With HSEsol+SOC, we obtain for Ti2W (space group Cmcm) a volume of 16 Å³/atom.
Calculations on tetragonal Ba-Zn-Ag-Ga compound BaZn2AgGa (space group I4mm, #107) with r2SCAN+D3(BJ) yield a volume of 22 Å³/atom.
With r2SCAN, we obtain for In2O3 (space group P63/mmc) (at 6 GPa) a volume of 13 Å³/atom. Experimentally, In2O3 (R-3c) at ambient pressure has a volume of 12.61 Å³/atom (diffraction).
Calculations on hexagonal calcium aluminum bismuth oxide (CaAlBiO) (space group P63mc, #186) with SOGGA11 yield a volume of 24 Å³/atom.
With r2SCAN, we obtain for trigonal Nb-W-Mo compound Nb2W3Mo4 (space group P-3m1, #164) a volume of 16 Å³/atom.
With SevenNet-l3i5 (machine-learned potential), we obtain for PbBiO2F (space group P21/m) a volume of 19 Å³/atom.
Calculations on triclinic ordered BaSrTiTe3.5Se0.5 (space group P1, #1) (under an applied pressure of 6 GPa) with PBEsol yield a volume of 29 Å³/atom.
Calculations on orthorhombic Rh-Cu compound RhCu5 (space group Cmmm, #65) with PBEsol yield a volume of 12 Å³/atom.
With BEEF-vdW, we obtain for tetragonal NbLaCaBaO6 (space group I-4, #82) a volume of 16 Å³/atom.
With PBEsol, we obtain for tetragonal La-Cu compound La5Cu (space group P4/mmm, #123) a volume of 30 Å³/atom.
Calculations on KTlHfF6 (space group P312) with PBEsol yield a volume of 20 Å³/atom.
Calculations on trigonal NbHf2Se2Te4 (space group P3m1, #156) with HSE06+D3(BJ) yield a volume of 25 Å³/atom.
Calculations on Hf2PdAu3 (space group P4mm) with HISS yield a volume of 18 Å³/atom.
With r2SCAN, we obtain for cubic hafnium carbide (Hf2C) (space group Fd-3m, #227) a volume of 16 Å³/atom.
With AM05, we obtain for monoclinic strontium calcium lead telluride (SrCa2PbTe4) (space group P2/m, #10) a volume of 34 Å³/atom.
Calculations on TiNi4Au (space group F-43m) with PET-OMat-S (machine-learned potential) yield a volume of 13 Å³/atom.
Calculations on NiAs-type PtSn (space group P63/mmc) (-0.75% biaxial strain in the (0001) plane) with revTPSS yield a volume of 20 Å³/atom. Experimentally, unstrained PtSn (P63/mmc) has a volume of 19.78 Å³/atom (diffraction).
With r2SCAN, we obtain for hexagonal scandium cobalt aluminum silicide (Sc3CoAl3Si2) (space group P-62m, #189) a volume of 16 Å³/atom.
Calculations on SnSi5C6 (space group Pmm2) with PBEsol yield a volume of 11 Å³/atom.
With WC, we obtain for tetragonal lutetium scandium vanadium oxide (LuScV2O8) (space group I-4, #82) a volume of 11 Å³/atom.
With PBEsol, we obtain for trigonal indium aluminum nitride (InAl5N6) (space group P31m, #157) a volume of 11 Å³/atom.
With r2SCAN, we obtain for delafossite AgInO2 (space group R-3m) (-1% uniaxial strain along [11-20]) a volume of 15 Å³/atom. As measured, unstrained AgInO2 (R-3m) has a volume of 14.63 Å³/atom (diffraction).
With PBEsol, we obtain for monoclinic cesium indium iodide (CsInI2) (space group C2/c, #15) a volume of 49 Å³/atom.
Calculations on cubic francium lutetium silver bromide (Fr2LuAgBr6) (space group Fm-3m, #225) (-1.5% axial strain in the [110] direction) with r2SCAN+D3(BJ)-ATM yield a volume of 35 Å³/atom.